Computed values

With mBJ, we obtain for hexagonal Y2InGaO6 in #187 a calculated electronic band gap of 4.01 eV.
With PBEsol, we obtain for tetragonal Y2O3 in #114 a calculated electronic band gap of 3.40 eV. Measurements on Y2O3 (Ia-3) find a band gap of 5.6 eV (approximate).
Calculations on hexagonal MoN in #194 (+1.5% shear deformation between [11-20] and [1-100]) with WC yield a calculated electronic band gap of 0.00 eV. Measurements on unstrained MoN (P63mc) find a band gap of 0 eV (a metal, no gap).
With HSE06, we obtain for trigonal InAlAsBi in #156 (constrained to the InAlAsSb lattice) a calculated electronic band gap of 0.00 eV.
Calculations on orthorhombic Ga2AlAs2Sb in #44 with PBE0@PBE yield a calculated electronic band gap of 1.73 eV.
With PBE, we obtain for monoclinic Au9HgSn2 in #5 ((001) in-plane biaxial strain of +3%, no out-of-plane cell relaxation) a calculated electronic band gap of 0.00 eV.
Calculations on zinc-blende MgSe in F-43m with GW (G0W0 from PBE) yield a calculated electronic band gap of 4.03 eV. Measurements on it find a band gap of 4.0 eV (zincblende).
With mBJ, we obtain for cubic K3Sb (1.5 GPa) a calculated electronic band gap of 2.47 eV. In the lab, K3Sb (cubic, Fm-3m) shows a band gap of 1.4 eV (p-type).